Simulation summary

Calculations on Sr2ThCu2S5 in C2/m with PBEsol (remark: without LO-TO splitting) yield a highest Γ-point phonon frequency of 349 cm-1. Calculations on tetragonal ZrGa2Si in P4/mmm with HSE06 (remark: without LO-TO splitting) yield a highest Γ-point phonon frequency of 284 cm-1. With PBEsol, we obtain for monoclinic NiAl5 in C2/m (remark: without LO-TO splitting) a highest Γ-point phonon frequency of 393 cm-1. With HSE06+D3(BJ), we obtain for monoclinic MgSnO3 in P2_1/m ((001) in-plane biaxial strain of +1.5%) (remark: without LO-TO splitting) a highest Γ-point phonon frequency of 780 cm-1. Calculations on triclinic ordered BiClI1.5Br0.5 in P1 with rVV10 (remark: without LO-TO splitting) yield a highest Γ-point phonon frequency of 193 cm-1. Calculations on Mg2Si in Fm-3m (+2.4% uniaxial strain along [001], other dimensions held) with LDA (remark: without LO-TO splitting) yield a highest Γ-point phonon frequency of 279 cm-1. In experiments on unstrained Mg2Si (Fm-3m), the highest zone-centre phonon is 267 cm⁻¹ (at 300 K). With HSE06, we obtain for orthorhombic Ti5Ru in Cmmm (remark: without LO-TO splitting) a highest Γ-point phonon frequency of 268 cm-1. Calculations on tetragonal CoMoCu in P4/nmm (same cell size and shape as TiMoCu) with HSE06 (remark: without LO-TO splitting) yield a highest Γ-point phonon frequency of 233 cm-1. Calculations on monoclinic InGa3N3Sb in Pm with HSE06 (remark: without LO-TO splitting) yield a highest Γ-point phonon frequency of 739 cm-1. With PBEsol, we obtain for rhombohedral ordered Sn0.2Ge0.8Se0.8Te0.2 in R3m ((0001) in-plane biaxial strain of +1.5%) (remark: without LO-TO splitting) a highest Γ-point phonon frequency of 180 cm-1. Calculations on LaMgAsO in P4/nmm with r2SCAN (remark: without LO-TO splitting) yield a highest Γ-point phonon frequency of 423 cm-1. Calculations on monoclinic Fr2Ga2P2O in C2/m with PBEsol (remark: without LO-TO splitting) yield a highest Γ-point phonon frequency of 621 cm-1. With HSE06, we obtain for cubic Y2CuGa in Fm-3m (remark: without LO-TO splitting) a highest Γ-point phonon frequency of 162 cm-1. With PBEsol, we obtain for AgCNTe in Pnnm (remark: without LO-TO splitting) a highest Γ-point phonon frequency of 2164 cm-1. With r2SCAN, we obtain for orthorhombic BeHg3S2Se2 in Fmm2 (remark: without LO-TO splitting) a highest Γ-point phonon frequency of 519 cm-1. Calculations on beta-MoGe2 in I4/mmm with WC (remark: without LO-TO splitting) yield a highest Γ-point phonon frequency of 273 cm-1. With r2SCAN+rVV10, we obtain for HfZr4S10 in C2/m (remark: without LO-TO splitting) a highest Γ-point phonon frequency of 338 cm-1. With GFN1-xTB (tight binding), we obtain for trigonal SnGe4Si in P3m1 (remark: without LO-TO splitting) a highest Γ-point phonon frequency of 346 cm-1. With r2SCAN, we obtain for orthorhombic Co4ZrTaSi4 in Cmmm ((001) in-plane biaxial strain of +1.6%) (remark: without LO-TO splitting) a highest Γ-point phonon frequency of 518 cm-1. Calculations on rhombohedral Pb3CdSnS5 in R3m (+1% axial strain along [0001] at fixed cross-section) with PBEsol (remark: without LO-TO splitting) yield a highest Γ-point phonon frequency of 239 cm-1. With PBEsol, we obtain for tetragonal Zr2WIn in P4/mmm (remark: without LO-TO splitting) a highest Γ-point phonon frequency of 219 cm-1. With vdW-DF3-opt1, we obtain for BaMgAsBr in P4/nmm (+2% biaxial strain in the (110) plane) (remark: without LO-TO splitting) a highest Γ-point phonon frequency of 261 cm-1. With r2SCAN, we obtain for tetragonal Sc2RuPt in P4/mmm (+3% biaxial (100) strain at constant perpendicular cell length) (remark: without LO-TO splitting) a highest Γ-point phonon frequency of 303 cm-1. Calculations on monoclinic Ag2ScGaSe2Te2 in C2 with HSE06 (remark: without LO-TO splitting) yield a highest Γ-point phonon frequency of 276 cm-1.